DFT results

Q: What does PBEsol give for AuCuSn₂ [#187]?
A: The formation energy is -0.2 eV per atom.

Q: What does PBEsol give for NiSi [#59] (under uniaxial strain of +2.4% in the [010] direction)?
A: The volume is 11 Å³ per atom.
Measurements on unstrained NiSi (Pnma) find a volume of 12.15 Å³/atom (diffraction).